Calculated properties

PBEsol gives rhombohedral AlCdSbSe (R3m) (remark: without LO-TO splitting) a maximum zone-center phonon frequency (no LO-TO splitting) of 336 cm⁻¹.
PBEsol gives orthorhombic Cl2LiO4Sb3 (Amm2) (biaxially strained by +3% in the (100) plane, cell otherwise fixed) (remark: without LO-TO splitting) a maximum zone-center phonon frequency (no LO-TO splitting) of 552 cm⁻¹.
HSE06 gives orthorhombic AlV5 (Cmmm) (at 5 GPa) (remark: without LO-TO splitting) a maximum zone-center phonon frequency (no LO-TO splitting) of 406 cm⁻¹.
rVV10 gives triclinic Cl2I2PbSn (P-1) (remark: without LO-TO splitting) a maximum zone-center phonon frequency (no LO-TO splitting) of 187 cm⁻¹.
r²SCAN+D4 predicts that monoclinic Ba6S2Se3Te (C2/m) (remark: without LO-TO splitting) has a maximum zone-center phonon frequency (no LO-TO splitting) of 185 cm⁻¹.
r2SCAN gives tetragonal AgCu2GaO4 (I-42m) (remark: without LO-TO splitting) a maximum zone-center phonon frequency (no LO-TO splitting) of 612 cm⁻¹.
MACE-MPA-0 (machine-learned potential) gives orthorhombic Nb5Ta (Cmmm) (remark: without LO-TO splitting) a maximum zone-center phonon frequency (no LO-TO splitting) of 180 cm⁻¹.
r2SCAN predicts that rhombohedral FH4Li5 (R-3m) (remark: without LO-TO splitting) has a maximum zone-center phonon frequency (no LO-TO splitting) of 1150 cm⁻¹.
PBEsol gives rock salt OSr (Fm-3m) (under biaxial strain of +1.2% in the (110) plane) (remark: without LO-TO splitting) a maximum zone-center phonon frequency (no LO-TO splitting) of 204 cm⁻¹. In the lab, unstrained OSr (Fm-3m) shows a highest zone-centre phonon of 224 cm⁻¹.
HSE06 predicts that trigonal Ag2MgNi3 (P-3m1) (remark: without LO-TO splitting) has a maximum zone-center phonon frequency (no LO-TO splitting) of 274 cm⁻¹.
PET-OMAD-S (machine-learned potential) predicts that monoclinic Ge4MnTi7 (C2/m) (remark: without LO-TO splitting) has a maximum zone-center phonon frequency (no LO-TO splitting) of 368 cm⁻¹.
PET-OMat-S (machine-learned potential) gives rhombohedral CdPb4STe4 (R3m) (remark: without LO-TO splitting) a maximum zone-center phonon frequency (no LO-TO splitting) of 181 cm⁻¹.
PBEsol predicts that Sr4Sc4In3Ga (I4mm) (+1% uniaxial strain along [110]) (remark: without LO-TO splitting) has a maximum zone-center phonon frequency (no LO-TO splitting) of 223 cm⁻¹.
PBEsol gives monoclinic Ge2MgO6Ru (C2/m) (in the unit cell of MgRuPb2O6) (remark: without LO-TO splitting) a maximum zone-center phonon frequency (no LO-TO splitting) of 607 cm⁻¹.
HISS+SOC predicts that NaLiSn2Cl6 (R3) (remark: without LO-TO splitting) has a maximum zone-center phonon frequency (no LO-TO splitting) of 286 cm⁻¹.
HSE06 predicts that cubic NbTa2V (Fm-3m) (remark: without LO-TO splitting) has a maximum zone-center phonon frequency (no LO-TO splitting) of 205 cm⁻¹.
optB88-vdW predicts that monoclinic Te4TiZr (P2/m) (at 1.5 GPa) (remark: without LO-TO splitting) has a maximum zone-center phonon frequency (no LO-TO splitting) of 242 cm⁻¹.
PBEsol gives zinc blende BeS (remark: without LO-TO splitting) a maximum zone-center phonon frequency (no LO-TO splitting) of 577 cm⁻¹.
PBEsol predicts that orthorhombic AlIn3PSb3 (Amm2) (remark: without LO-TO splitting) has a maximum zone-center phonon frequency (no LO-TO splitting) of 321 cm⁻¹.
PBEsol predicts that trigonal Hg5Se4Te2Zn (P3m1) (remark: without LO-TO splitting) has a maximum zone-center phonon frequency (no LO-TO splitting) of 180 cm⁻¹.
r²SCAN+D3(BJ) gives SO2 (C2/c) (remark: without LO-TO splitting) a maximum zone-center phonon frequency (no LO-TO splitting) of 914 cm⁻¹. As measured, SO2 (Aea2) has a highest zone-centre phonon of 1322 cm⁻¹ (infrared absorption).
HSE06 predicts that tetragonal AgBiF4 (I41/amd) (biaxially strained by +2.4% in the (001) plane, cell otherwise fixed) (remark: without LO-TO splitting) has a maximum zone-center phonon frequency (no LO-TO splitting) of 402 cm⁻¹.
HSE06 gives orthorhombic AgAlTa (Imma) (remark: without LO-TO splitting) a maximum zone-center phonon frequency (no LO-TO splitting) of 466 cm⁻¹.
PBEsol predicts that hexagonal AuBa2Cu (P63/mmc) (-0.75% strain applied along the [1-100] axis) (remark: without LO-TO splitting) has a maximum zone-center phonon frequency (no LO-TO splitting) of 151 cm⁻¹.